Computed values

Fe$_2$CoNi in P4/mmm, no. 123 by DFT (PBEsol) → E$_{form}$ 0.0 eV/atom
SrHfPt2 in Amm2 by PET-OMAD-S (machine-learned potential) → E$_{form}$ -0.7 eV/atom
In$_3$GaAs$_3$Bi in Amm2, no. 38 by PW91 (remark: doubtful: it includes the strain energy of another functional's geometry) → E$_{form}$ -0.1 eV/atom
CuAl2-type Ta$_2$Ni by r2SCAN+rVV10 (remark: doubtful: it includes the strain energy of another functional's geometry) → E$_{form}$ -0.2 eV/atom
Zn4Se3Te in P3m1 by DFT (PBEsol) → E$_{form}$ -0.6 eV/atom
SrZn$_2$ in Fd$\bar{3}$m, no. 227 by DFT (PBEsol) → E$_{form}$ -0.2 eV/atom
SnWO$_5$ in I4mm, no. 107 by RPBE (remark: doubtful: it includes the strain energy of another functional's geometry) → E$_{form}$ -1.6 eV/atom
Pd$_3$Au$_3$Al$_2$ in R$\bar{3}$m, no. 166 by DFT (PBE) → E$_{form}$ -0.4 eV/atom
MnFeSi in P63/mmc by DFT (PBE) (remark: doubtful: it includes the strain energy of another functional's geometry) → E$_{form}$ -0.3 eV/atom
InSbSeTe$_2$ in R3m, no. 160 by PBE+D3(BJ) → E$_{form}$ -0.3 eV/atom
Co3Au3Sb2 in P4mm by DFT (PBEsol) → E$_{form}$ 0.2 eV/atom
SrAlSnH in P3m1, no. 156 by SCAN → E$_{form}$ -0.5 eV/atom
BaMnSb$_2$ in I4/mmm, no. 139 by DFT (PBEsol) → E$_{form}$ -0.5 eV/atom
PtSi (platinum silicide) in P6$_3$mc, no. 186 by DFT (PBE) (remark: doubtful: it includes the strain energy of another functional's geometry) → E$_{form}$ -0.4 eV/atom [observed: PtSi (Pnma): formation enthalpy = -120 kJ/mol, or -0.62 eV/atom (298.15 K)]
In2Ga3AlP6 in Cm by DFT (PBEsol) → E$_{form}$ -0.3 eV/atom
EuCo$_4$Al in P6/mmm, no. 191 by PBE+U → E$_{form}$ -0.1 eV/atom